Computed values

MoN2Ti3 [Imm2, orthorhombic] by MACE-MPA-0 (machine-learned potential) => volume 12.5 Å³/atom
V2Mn12P7 [P-6] by PBE => net moment 0.67 μB/atom
CrSe (chromium monoselenide) [Fm-3m, cubic], at 3 GPa by PBEsol => volume 17.2 Å³/atom; vs measured: CrSe (P63/mmc) at ambient pressure: volume = 17.69 Å³/atom (diffraction)
MgZnSi2O6 [R3], -2.4% uniaxial strain along [11-20] by PBEsol => energy relative to the unstrained cell 5.763 meV/atom, uniaxial stress, positive in tension -8.579 GPa
Al3B2N6Sc [P3m1, trigonal], at 4 GPa by PBE => hole mass (harmonic mean over directions) 0.835 m_e
Bi3S2SbTe4 [Cm, monoclinic], +3.38% shear strain between [100] and [010] by PET-OMat-S (machine-learned potential) (remark: doubtful: it relaxed to a cell whose proportions differ from the given one's by over 8%) => energy relative to the unstrained cell -0.025 meV/atom, shear stress -0.019 GPa
CuGaS2 [P4/mmm] by PBEsol+D3 => computed band gap 0.00 eV; vs measured: CuGaS2 (I-42d): band gap = 2.5 eV (77 K, direct, A transition, E parallel c, wavelength derivative reflectivity)
LaMn2Si2 [I4/mmm], +4.5% uniaxial strain along [110] by PBE => volume 17.5 Å³/atom; vs measured: unstrained LaMn2Si2 (I4/mmm): volume = 18.03 Å³/atom (diffraction)
Y2Hf3C4P [R3m] by PET-MAD-S 1.6 (machine-learned potential) => volume 15.0 Å³/atom
AlCoN2Ti4 [P-6m2, hexagonal] by LDA => density of states within about 0.2 eV of the Fermi level 0.743 states/eV per atom
La2Si2O7 (lanthanum pyrosilicate) [P2_1/m, monoclinic] by PBEsol => static permittivity 11.1
ferroelectric LiTaO3 [R3c], +0.8% uniaxial strain along [0001] by HSE06@PBE => computed smallest direct gap 5.706 eV; vs measured: unstrained LiTaO3 (R3c): smallest direct gap = 4.9 eV (298 K)